Formula & Space group & Theory & Result & measured \\
\hline
Cu2V2O7 & C2/c & hybrid DFT (HSE06) & largest unsigned sphere-projected magnetic moment among copper sites 0.70 Bohr magnetons & Cu2V2O7 (Fdd2): ordered moment = 0.84 μB (for Cu, 5 K, neutron powder diffraction) \\
monoclinic Ag$_4$Zn$_2$F$_9$ & C2/c & hybrid DFT (HSE06) & largest unsigned sphere-projected magnetic moment among silver sites 0.18 Bohr magnetons & - \\
trigonal NaCeVF$_6$ & P-31c & hybrid DFT (HSE06) & largest unsigned sphere-projected magnetic moment among vanadium sites 2.26 Bohr magnetons; largest unsigned sphere-projected magnetic moment among cerium sites 0.94 Bohr magnetons & - \\
EuMnTeO6 & P312 & hybrid DFT (HSE06) & largest unsigned sphere-projected magnetic moment among europium sites 5.97 Bohr magnetons; largest unsigned sphere-projected magnetic moment among manganese sites 3.30 Bohr magnetons & - \\
Bi2ZnNiO6 & P21/c & hybrid DFT (HSE06) & largest unsigned sphere-projected magnetic moment among nickel sites 1.70 Bohr magnetons; largest unsigned sphere-projected magnetic moment among oxygen sites 0.14 Bohr magnetons & - \\
monoclinic RbCuScCl$_6$ & C2 & hybrid DFT (HSE06) & largest unsigned sphere-projected magnetic moment among copper sites 0.67 Bohr magnetons & - \\
tetragonal Co$_2$ThPaO$_8$ & I-4m2 & hybrid DFT (HSE06) & largest unsigned sphere-projected magnetic moment among cobalt sites 3.09 Bohr magnetons; largest unsigned sphere-projected magnetic moment among oxygen sites 0.34 Bohr magnetons & - \\
monoclinic K$_5$Ce$_2$(SO$_4$)$_6$·H$_2$O & Cc & hybrid DFT (HSE06) & largest unsigned sphere-projected magnetic moment among cerium sites 0.53 Bohr magnetons & - \\